First-principles data

C2SbTi3 (#194); r2SCAN; density: 6.04 g/cm³; energy above competing phases: -9 meV/atom; cohesive energy: 6.16 eV/atom; states at Fermi level: 0.40 per eV per atom
BaLaCuSe3 (Pnma); r2SCAN+rVV10; bulk modulus: 59 GPa
Mn2O8Te3 (#15); r2SCAN; volume: 15.7 Å³ per atom [expt.: volume 15.67 Å³/atom (diffraction)]
(0001) Cr2NRh2 surface (#166); RPBE; adsorption energy of H by RPBE: -0.27 eV
(221) AuNb6Re surface (#200); r2SCAN; surface energy: 2.70 J/m²
(102) Cu5P7Sm4 surface (#121); r2SCAN; work function: 3.97 eV
BeCd3Te4 (#215); HSE06; energy of formation: -0.53 eV per atom
MnWO4 (P2/c), (010) surface; r2SCAN+U; adsorption energy of H2O on a metal or metalloid ion: -0.82 eV; adsorption energy of CO on a metal or metalloid ion: -0.35 eV; adsorption energy of CO on a metal or metalloid ion less that of H2O: 0.47 eV
C2GdKO6 (#156); HSE06; calculated least direct gap: 5.50 eV; calculated band gap with spin-orbit coupling: 5.38 eV
(001) stannite Cu2GeHgTe4 surface (#121); r2SCAN+rVV10; ionization potential: 4.79 eV
(100) Sb4Se3Te3 surface (#8); HSE06, as a correction to r2SCAN+rVV10 (remark: from the mean of two unlike faces); ionisation energy by HSE06: 4.68 eV; electron affinity by HSE06: 4.47 eV
As7Ge4InRb2 (#8); r2SCAN; calculated least direct gap: 0.52 eV
CoGeV6 (#200); r2SCAN; density: 7.07 g/cm³; energy above competing phases: 39 meV/atom; cohesive energy: 4.81 eV/atom; states at Fermi level: 1.25 per eV per atom
antiperovskite OSnSr3; HSE06 with spin-orbit coupling; band gap by HSE06 with spin-orbit coupling: 0.00 eV; inversion energy by HSE06 (negative if inverted): 0.02 eV
A15 Mo3Os (#223); r2SCAN; energy of the cheapest swap of two unlike atoms: 0.60 eV
As32Be16CoGe8Sn7 (#81); r2SCAN; volume: 20.7 Å³ per atom